| compound | space group | system | method | remark | result | measured |
|---|---|---|---|---|---|---|
| Zn2SSe | P-4m2 | point defect Cl(S), 1 in 8 | r²SCAN | doubtful | substitution energy 1.79 eV | - |
| antifluorite Li2Te(111) surface | - | 11.2 Å film | LDA | doubtful: it includes the strain energy of another functional's geometry | surface energy 0.35 J/m2 | - |
| ZnIn2Te3Se | Cm | - | GGA-PBEsol | - | formation energy -0.37 eV/atom | - |
| Ag3HgLi12 | Pm-3m | - | GGA-PBE | - | volume 16.9 Å³/atom | - |
| chalcopyrite CdSnAs2 | - | point defect Al(Cd), 25% Al | r²SCAN | - | theoretical gap between filled and empty levels 0.000 eV | - |
| YTiGe | P4/nmm | point defect V(Y)^0, 24-atom cell, from the pure elements | GGA-PBEsol | - | formation energy 3.67 eV | - |
| Cd5S4Se(100) surface | Imm2 | 8.3 Å film | r²SCAN | - | electron affinity 4.18 eV | - |
| MoRuN2(11-20) surface | P63/mmc | 4.3 Å film | PW91 | doubtful: it includes the strain energy of another functional's geometry | surface energy 1.97 J/m2 | - |
| WTi2VO8 | C222 | - | TPSS | - | magnetic moment 0.21 μB/atom | - |
| BaZrO3 | P63/mmc | N substituting for O (6-fold site), 1 in 18 | GGA-PBEsol | - | lattice constant a 5.968 Å; lattice constant c 14.74 Å; mean distance from the doped site to its 2 nearest neighbours 2.218 Å; change in volume per atom -0.076 % | - |
| α-SnO | P4/nmm | two-dimensional (2D) nanosheet, 5 layers | PBE+D3(BJ) | - | ionization potential 4.15 eV | SnO (P4/nmm): ionisation energy = 4.65 eV (film, p-type, measured in air, photoelectron spectroscopy in air) |
| Zr2Fe | I4/mcm | - | GGA-PBEsol | - | lattice constant a 6.177 Å; lattice constant c 5.649 Å; density 7.344 g/cm³; mean distance to the nearest neighbour 2.673 Å; shortest distance between two atoms 2.673 Å | a = 6.369, c = 5.591 Å (powder X-ray diffraction) |